Simulation summary

stishovite (SiO2), (100) face, film thickness 10.5 Å / DFT-PBEsol / ionisation energy: 8.6 eV; vs measured: SiO2 (amorphous): ionisation energy 9.4 eV
In4 S1 Se1 Te2 (space group Cm), two-dimensional structure, 1-layer slab / PBEsol+D3 (remark: doubtful) / ionisation energy: 5.3 eV
Ca1 Hf1 O2 Te1 (100) (space group I4mm), film thickness 3.8 Å / DFT-r2SCAN / ionisation energy: 4.5 eV
Te1 Zn1 (11-20) (space group P6422), film thickness 7.8 Å / DFT-PBEsol / ionisation energy: 4.4 eV; vs measured: Te1 Zn1 (F-43m): ionisation energy 5.79 eV
Cr1 O6 Te1 (space group Pm), two-dimensional structure, 2L / DFT-HSE06 (remark: doubtful) / ionisation energy: 8.2 eV
Al3 Ga2 In1 Te6, neutral Te monovacancy (next to 3 Al) in a sheet, 36-atom host supercell / PBEsol+D3 (remark: doubtful) / ionisation energy: 5.1 eV
cotunnite-type BaCl2 (001), film thickness 4.7 Å / DFT-PBEsol / ionisation energy: 7.8 eV
ScInN2 (space group P4/mmm), (110) surface, 9.1 Å film / HSEsol / ionisation energy: 4.3 eV
Al6 As5 P1 (010) (space group Cm), film thickness 12.1 Å / HSE06@PBE / ionisation energy: 5.8 eV
In2 O3 (0001) (space group P3121), film thickness 9.8 Å / HSE06+D3(BJ) / ionisation energy: 8.0 eV; vs measured: In2 O3 (Ia-3): ionisation energy 8.15 eV
In2GaSb3 (space group I-4m2), (100) surface, 4.6 Å film / DFT-PBE / ionisation energy: 4.8 eV
Ge1 Si1 Sn1 (11-20) (space group P3m1), 4.2-Å-thick slab passivated with hydrogen / r2SCAN+rVV10 / ionisation energy: 5.1 eV
As2 Ga3 P1 (010) (space group Imm2), film thickness 18.0 Å / DFT (LDA) / ionisation energy: 5.2 eV
CoIrCl6 (space group C2), sheet, 1 layer / DFT-HSE06 / ionisation energy: 7.4 eV
Sb2 Se3, Ge-for-Sb substitution (6-fold site) in a sheet, 6.25% Ge doping / PW91 / ionisation energy: 5.1 eV
Sn2PbS3 (space group P-3m1), (10-10) surface, 7.2 Å film / DFT-PBE / ionisation energy: 4.9 eV
As1 In3 P1 Sb1 (010) (space group Imm2), film thickness 6.6 Å / TPSS / ionisation energy: 4.7 eV
Ga1 In1 Se1 Te1 (space group Cm), two-dimensional structure, 2L / HSE06@PBE (remark: doubtful) / ionisation energy: 5.4 eV
wurtzite BP (11-20), film thickness 11.2 Å / HSE06@PBE / ionisation energy: 5.8 eV
ilmenite-type CdSnO3 (11-20), film thickness 8.2 Å / DFT-r2SCAN / ionisation energy: 7.1 eV
S2 W1 (space group P63/mmc), two-dimensional structure, 1-layer slab / RPBE / ionisation energy: 5.5 eV; vs measured: S2 W1 (R3m): ionisation energy 5.74 eV (film, 1 layer)
BiSb3Se2Te3S, sheet / DFT-PBEsol (remark: doubtful) / ionisation energy: 5.0 eV
AlBN2 (space group Pmc21), (010) surface, 15.1 Å film / vdW-DF / ionisation energy: 5.2 eV
monoclinic HfO2 (010), film thickness 5.2 Å / DFT-PBEsol / ionisation energy: 3.9 eV